| formula | space group | case | measured | functional | remark | result |
|---|---|---|---|---|---|---|
| CoFe | Cmme | (110) surface, 9.1 Å film | - | r2SCAN | - | magnetic moment per atom 2.29 μB/atom |
| ordered ZnSe$_{0.5}$S$_{0.5}$ | P$\bar{4}$m2, tetragonal | - | - | PET-OMat-S+D3(BJ) (machine-learned potential) | - | mean atomic volume 21.0 A^3/atom |
| AlInPAs | P3m1, trigonal | (11$\bar{2}$0) surface, 6.1 Å film | - | PET-OMat-S (machine-learned potential) | - | γ$_{surf}$ 0.59 J m⁻² |
| ordered ZrSe$_{0.5}$Te$_{1.5}$ | P3m1, trigonal | neutral Se vacancy, 24-atom cell | - | LDA | - | near-Fermi-level density of states (DOS, window half-width ≈ 0.4 eV) 0.446 states/eV per atom |
| PtGe2 | Pnnm | (010) surface, 6.2 Å film | - | PET-OMat-S (machine-learned potential) | - | γ$_{surf}$ 0.88 J m⁻² |
| Pb$_4$InTe$_5$ | I4/mmm, tetragonal | (110) surface, 6.4 Å film | - | PBEsol | - | γ$_{surf}$ 0.19 J m⁻² |
| WTi$_2$Si$_6$ | C222, orthorhombic | neutral Ti antisite on the W site, 36-atom cell | - | r2SCAN+rVV10 | - | near-Fermi-level density of states (DOS, window half-width ≈ 0.4 eV) 0.279 states/eV per atom |
| Al$_2$PtCo | P2$_1$, monoclinic | (001) surface, 4.7 Å film | - | PBEsol | - | magnetic moment per atom 0.21 μB/atom |
| zinc-blende TiC | F-43m | neutral Ti interstitial, 54-atom cell | - | r2SCAN | doubtful | total spin magnetic moment of the cell 3.999 Bohr magnetons |
| GeBi$_2$Te$_4$ | R3m, rhombohedral | sheet, 1 layer | - | rev-vdW-DF2 | doubtful | valence band maximum below the vacuum level 4.81 eV |
| YKS$_2$ | R$\bar{3}$m, rhombohedral | - | YKS2 (R-3m): optical gap = 4.01 eV (at room temperature, from photoluminescence excitation spectra, on an Eu-doped single crystal) | HSE06 | - | calculated band gap 3.36 eV |
| AlN (aluminium nitride) | F$\bar{4}$3m, cubic | (110) surface, 6.2 Å film | AlN (phase not stated): electron affinity = 1.9 eV (clean surface, approximate) | PBE | - | E$_{vac}$ − E$_{CBM}$ 3.28 eV |
| orthorhombic PdSe2 | Pbca | neutral Cu interstitial, 24-atom cell | - | rVV10 | - | near-Fermi-level density of states (DOS, window half-width ≈ 0.4 eV) 0.560 states/eV per atom |
| Sc$_3$BiSe$_2$Te$_2$S$_2$ | - | sheet | - | PBEsol0 | doubtful | E$_{vac}$ − E$_{CBM}$ 4.64 eV |
| PbCd | P$\bar{6}$m2, hexagonal | (11$\bar{2}$0) surface, 10.2 Å film | - | WC | doubtful: it includes the strain energy of another functional's geometry | γ$_{surf}$ 0.37 J m⁻² |
| AlIn$_2$NP$_2$ | P3m1, trigonal | - | - | PBEsol | - | lowest optical-branch frequency at the BZ center (negative for an imaginary mode) 60.48 cm⁻¹ |
| LiFeO$_2$ (lithium iron dioxide) | I4$_1$/amd, tetragonal | (001) surface, 8.1 Å film | - | PBEsol | - | workfunction 4.28 eV |
| GeSiO4 | I41md | (110) surface, 4.3 Å film | - | PBEsol | - | γ$_{surf}$ 1.09 J m⁻² |
| AgCoSb$_2$ | P$\bar{3}$m1, trigonal | - | - | LDA | - | near-Fermi-level density of states (DOS, window half-width ≈ 0.2 eV) 0.644 states/eV per atom; mean carrier speed at the Fermi energy 4.735 10⁵ m/s; Hill shear modulus 39.60 GPa; Young's modulus E in the Hill approximation 106.2 GPa; elastic stiffness coefficient c$_{11}$ 166.9 GPa; elastic stiffness coefficient c$_{12}$ 89.94 GPa |
| VTaTe$_8$ | P422, tetragonal | - | - | PBE | - | mean atomic volume 29.6 A^3/atom |
| VTiSi$_4$ | Amm2, orthorhombic | (010) surface, 7.0 Å film | - | AM05 | - | near-Fermi-level density of states (DOS, window half-width ≈ 0.2 eV) 0.525 states/eV per atom |
| fcc titanium | - | - | - | r2SCAN | - | near-Fermi-level density of states (DOS, window half-width ≈ 0.2 eV) 1.549 states/eV per atom; mean carrier speed at the Fermi energy 3.522 10⁵ m/s |
| HfSiC$_2$ | Cm, monoclinic | Sc dopant on a Hf site (site 1 of 2), under -1.5% of biaxial strain in the (11-20) plane (on the ordered crystal's own axes), 1 in 8 | - | PBEsol | doubtful: it includes the strain energy of another functional's geometry | substitutional energy 1.06 eV |
| Zr$_2$TiHfO$_8$ | Fmm2, orthorhombic | - | - | r2SCAN | - | a 7.117 Å; cell length b 7.120 Å; c-axis length 10.43 Å |
| LiF | I4/mmm | neutral F vacancy, under +0.5% of biaxial strain in the (001) plane, 32-atom cell, F-rich | - | PBE | - | defect formation energy 7.02 eV |
| LaSb$_2$ (lanthanum diantimonide) | Cmce, orthorhombic | neutral La vacancy, 24-atom cell | - | PBE | - | average displacement of first-nearest-neighbor atoms away from the defect site -0.010 Å; max. displacement of host atoms 0.953 Å |
| GaVC2 (gallium vanadium carbide) | P1 | Ge_Ga (site 5 of 5), substitution level 1/10 | - | PBEsol | - | a 3.273 Å; cell length b 5.580 Å; c-axis length 13.05 Å; average distance from the dopant site to its 4 nearest neighbors 1.976 Å; volume change per atom -0.244 % |
| C (carbon) | - | substitutional Si in a sheet, 1 in 32 | - | HSE06 | doubtful | valence band maximum below the vacuum level 4.52 eV |
| SnGe$_3$Si$_2$N$_8$ | Pm, monoclinic | neutral N vacancy (site 4 of 8), 28-atom cell, from the pure elements | - | r2SCAN | - | defect formation energy 4.24 eV |
| ordered In0.5Al0.25Ga0.25As0.75Sb0.25 | Pm | In_{Sb}⁰, 32 atoms/cell | - | r2SCAN | - | calculated gap between the highest occupied and lowest unoccupied levels 0.000 eV |
| MgPdPt2N3F3 | Pm | - | - | PET-MAD-S 1.6 (machine-learned potential) | doubtful: the cell and its end members may not have kept one structure | ΔE$_{mix}$ vs. Pm MgPt$_3$N$_3$F$_3$ and Pm MgPd$_3$N$_3$F$_3$ -50.24 meV per atom |
| ZrHfCs$_4$I$_{12}$ | R$\bar{3}$m, rhombohedral | neutral Cs vacancy (site 1 of 2), 36-atom cell, from the pure elements | - | PBEsol | - | defect formation energy 4.14 eV |